monoclinic Ag5Sn [C2/m, monoclinic], (100) facet, 9.5-Å-thick slab | r2SCAN | work function: 4.47 eV
Hf2Pt9Bi [P4/mmm] | optB86b-vdW | density of states within about 0.4 eV of the Fermi level: 0.445 states/eV per atom
CoTeBr [Pmmn] | HSE06 (remark: doubtful: it includes the strain energy of another functional's geometry) | formation energy: -0.37 eV per atom
monoclinic Mg3Zn2CdS3Se3 [Cm, monoclinic] | PET-OMAD-S (machine-learned potential) | formation energy: -0.99 eV per atom
titanium(IV) oxide-II [Pbcn, orthorhombic], Zr-on-Ti substitution (Zr_Ti), 1 out of 16 | HSE12 | calculated widest gap near the Fermi level: 4.842 eV | calculated gap between filled and empty levels: 4.842 eV; vs expt.: TiO2 (Pbcn): band gap = 3.18 eV (powder, nanostructure, valence-loss EELS and UV-VIS diffuse reflectance)
MnPd4CuNi3 [Fmm2] | PBEsol | largest spin moment on one atom: 3.413 μB | energy of mixing from MnPd4Cu4 and MnPd4Ni4 in the I4/mmm structure: 10.59 meV/atom
hexagonal Sr3MnN3 [P63/m, hexagonal], B-on-N substitution (B_N), 1 out of 12 | HSE06 (remark: doubtful: the run may have ended in a false, metastable or unconverged electronic or spin state) | density of states within about 0.4 eV of the Fermi level: 0.090 states/eV per atom | spin polarisation near the Fermi level: 59.91 %
trigonal Sn3GeSSe7 [P3m1, trigonal], Br-on-Se substitution (Br_Se) (site 6 of 7), 1 out of 21 | rev-vdW-DF2 | substitution energy: -0.76 eV
monoclinic Cs2RbKCd4Sb4 [C2/m, monoclinic] | PBEsol | energy of mixing from CsKCd2Sb2 and CsRbCd2Sb2 in the P-3m1 structure: 1.378 meV/atom
trigonal In3GaAl4P8 [P3m1, trigonal], Si-on-Ga substitution (Si_Ga), 1 out of 4 | PBEsol | substitution energy: 1.13 eV
awaruite (Ni3Fe), Mo-on-Ni substitution (Mo_Ni), 1 out of 24 | PBEsol (remark: doubtful) | density of states within about 0.4 eV of the Fermi level: 0.927 states/eV per atom | spin polarisation near the Fermi level: -52.21 % | net spin moment of the cell: 34.91 μB | largest spin moment on one atom: 2.853 μB
monoclinic MgCu2SiS3Se [Cm, monoclinic] | HSE06 | lattice constant a: 7.757 Å | lattice constant b: 7.726 Å | lattice constant c: 6.487 Å | density: 3.751 g/cm³ | mean distance to the nearest neighbour: 2.241 Å | mean distance from Si to its 4 nearest neighbours: 2.173 Å
orthorhombic TaNb2Ru5 [Pbam, orthorhombic], W-on-Ta substitution (W_Ta), 1 out of 4 | r2SCAN | substitution energy: 0.99 eV
tetragonal TiTaN [P4/nmm, tetragonal] | PBEsol | volume: 12.4 Å³ per atom
PdCo2Ta4Se12, neutral missing Se atom (v_Se) (site 6 of 6) in a sheet, simulation box of 38 atoms | HISS | calculated gap between filled and empty levels: 0.076 eV
Fe2RhAu, (100) thin film, approximately 8 Å in thickness, {110}-oriented with respect to the parent tetragonal axes | r2SCAN | magnetic moment: 1.79 μB per atom
cubic AcSCl [F-43m, cubic], (110) facet, 7.4-Å-thick slab | PET-OMat-S (machine-learned potential) | surface energy: 0.45 J/m²
hexagonal CaInGe [P63/mmc, hexagonal], Ta-on-Ca substitution (Ta_Ca) (next to 6 Ge), Ta doping level: 25% | HSE06 | density of states within about 0.4 eV of the Fermi level: 0.412 states/eV per atom
hexagonal Mn2AsSb [P-6m2, hexagonal], (11-20) facet, 3.7-Å-thick slab | HSE06 (remark: doubtful: it includes the strain energy of another functional's geometry) | surface energy: 0.53 J/m²
tetragonal IrAlO4 [I41md, tetragonal], neutral interstitial N (N_i), 48-atom host supercell, chemical potentials taken from the elemental phases | r2SCAN | formation energy: 5.02 eV
hexagonal ScZnGe [P63/mmc, hexagonal], Sb-on-Ge substitution (Sb_Ge), 1 out of 12 | LDA | density of states within about 0.4 eV of the Fermi level: 0.290 states/eV per atom
tetragonal In2GaPSb2 [I-4m2, tetragonal], (100) facet, 4.4-Å-thick slab | mBEEF | calculated band gap: 0.98 eV
orthorhombic ruthenium diboride (RuB2) [Pmmn, orthorhombic], (100) facet, 5.7-Å-thick slab | PBEsol | surface energy: 2.88 J/m²
pyrochlore Lu2Ru2O7, Pb-on-Ru substitution (Pb_Ru), 1 out of 8 | r²SCAN+rVV10 | density of states within about 0.4 eV of the Fermi level: 0.185 states/eV per atom | spin polarisation near the Fermi level: -97.22 % | net spin moment of the cell: 14 μB | largest spin moment on one atom: 1.357 μB